First-principles data

CsNpCuS3 (Cmcm) (+3% [010] uniaxial strain, lateral dimensions fixed) was studied in PBEsol, where its net magnetization equals 0.50 μB/atom.
WMoAs2Br2 (P3m1) was studied in rev-vdW-DF2, where its harmonic mean of the directional hole effective masses equals 1.543 mₑ.
Within N12, Nd2CuO4 (I4/mmm) (at the lattice parameters of Dy2CuO4) is found to have a net magnetization of 0.81 μB/atom.
Rb2CdGeSe4 (I-4) (under +3% shear between [100] and [001]) was studied in HSE06, where its calculated Eg (direct) equals 2.495 eV, its harmonic mean of the directional hole effective masses equals 0.860 mₑ, its E_strain equals 0.970 meV/atom and its shear stress τ equals 0.309 GPa.
C10O10Re2 (C2/c) was studied in r2SCAN+rVV10 (remark: doubtful), where its electron effective mass equals 2.16 mₑ.
Within HISS, Zn4S2SeTe (Pm) (-2.4% (001) biaxial strain) is found to have a calculated bandgap energy of 1.95 eV.
MgCd3ZnS3Se2 (P1) (P1 order with 45% unlike pairs) was studied in HSE06, where its average volume per atom equals 25.0 A^3/atom.
Within PBEsol, AgCuHgGeSe4 (Ama2) is found to have an average volume per atom of 24.5 A^3/atom.
LiLuPtGe (F-43m) was studied in optB86b-vdW, where its longitudinal acoustic velocity (polycrystalline average) equals 3.808 km s⁻¹, its polycrystalline transverse sound velocity equals 1.952 km s⁻¹ and its θD from the mean sound velocity equals 255.3 K.
AgPdAu2In (P3m1) was studied in mTASK, where its calculated bandgap energy equals 0.00 eV.
Y2Co5P2 (P4/mmm) (+1.5% (001) biaxial strain) was studied in MGGAC (remark: doubtful: the run may have ended in a false, metastable or unconverged electronic or spin state), where its net magnetization equals 0.43 μB/atom.
ordered Mg0.5Cd0.5Te (Amm2) (+2% [010] uniaxial strain) was studied in r2SCAN, where its median ħω of optical transitions equals 5.062 eV, its E_strain equals 0.914 meV/atom and its tension-positive uniaxial stress equals 0.460 GPa.
NaB6C (Amm2) (+3% equibiaxial strain in (001), other strain components zero) was studied in r2SCAN, where its calculated bandgap energy equals 1.64 eV.
CaWO4 (I41/a) was studied in PBEsol, where its average volume per atom equals 12.8 A^3/atom. When it is measured, the volume is 13.03 Å³/atom (diffraction).
Sn4N5 (C2/m) was studied in PBEsol, where its average volume per atom equals 13.7 A^3/atom.
cubic CaMn7O12 was studied in HLE17 (remark: not the ground state), where its net magnetization equals 1.35 μB/atom.
C2H8FN4O4P (Cc) (-2.4% [001] uniaxial strain, lateral dimensions fixed) was studied in HSE06+D3, where its calculated Eg (direct) equals 6.691 eV, its E_strain equals 0.822 meV/atom and its tension-positive uniaxial stress equals -0.616 GPa.
Within PET-MAD-S 1.6 (machine-learned potential), Na2AlF5 (Immm) (at the lattice parameters of Ag2AlF5) is found to have a polycrystalline shear modulus in the Voigt-Reuss-Hill approximation of 25.67 GPa, an isotropic Young's modulus in the Voigt–Reuss–Hill (VRH) scheme of 62.70 GPa, a Poisson's ratio (Hill) of 0.221, a longitudinal acoustic velocity (polycrystalline average) of 5.151 km s⁻¹, a polycrystalline transverse sound velocity of 3.082 km s⁻¹ and a θD from the mean sound velocity of 432.9 K.
TaIrSi (Pnma) was studied in HSE12s, where its average volume per atom equals 14.5 A^3/atom. When it is measured, the volume is 14.64 Å³/atom (diffraction).
elpasolite Cs2NaScCl6 (at the lattice parameters of Cs2NaTbCl6) was studied in r2SCANh, where its calculated Eg (direct) equals 5.254 eV.
Within r2SCAN, NbW2Co4 (I4mm) is found to have a net magnetization of 0.96 μB/atom.
Within r2SCAN, Sr2Pd3CuBi4 (P-4m2) is found to have a crystal density of 9.114 g/cm^3, a ⟨dNN⟩ of 2.906 angstrom, a lattice parameter along the a axis of 4.782 angstrom, a lattice parameter c of 11.11 angstrom and an average Cu-site bond length (4 nearest neighbors) of 2.763 angstrom.
Within MVS, C4H8CuN2O4 (P21/c) (6 GPa) is found to have a net magnetization of 0.05 μB/atom.
Within PBEsol, chalcopyrite ZnSnAs2 (+0.8% [110] uniaxial strain) is found to have an average volume per atom of 25.2 A^3/atom. When unstrained ZnSnAs2 (I-42d) is measured, the volume is 25.04 Å³/atom (diffraction).
C8H14O4 (P1) was studied in r2SCAN+D3(BJ) (remark: doubtful), where its electron effective mass equals 6.42 mₑ.
Within r2SCAN, HfTa2Zn3 (P4/mmm) (remark: doubtful: the cell is unstable against strain in DFT) is found to have an elastic tensor component C11 of 117.8 GPa, an elastic tensor component C12 of 203.9 GPa, an elastic tensor component C13 of 123.5 GPa, an elastic tensor component C33 of 224.5 GPa and an elastic tensor component C44 of 80.26 GPa.
InAlO3 (R3c) (-1% biaxial strain in the (10-10) plane) was studied in HSEsol, where its calculated bandgap energy equals 4.06 eV.
Ba2Si3O8 (P21) (-0.75% (001) biaxial strain) was studied in r2SCAN (remark: without LO-TO splitting), where its highest-frequency Γ mode without LO–TO splitting equals 1165 cm⁻¹.
Within MACE-MPA-0 (machine-learned potential), Ti3Mo4 (I4/mmm) is found to have an average volume per atom of 16.1 A^3/atom.
CrGaBr2F (P4/mmm) (↑↓↑↓ spin stacking of (110) planes) was studied in r2SCAN, where its largest single-site spin moment (m_max) equals 3.415 μ_B.
Ag9Cu (P4/m) (-3% (100) biaxial strain) was studied in EAM (force field), where its average volume per atom equals 16.4 A^3/atom.
Within r2SCAN, ordered Si1.5Ge0.5C (Cmc21) (+1% [100] uniaxial strain) is found to have a calculated bandgap energy of 1.29 eV.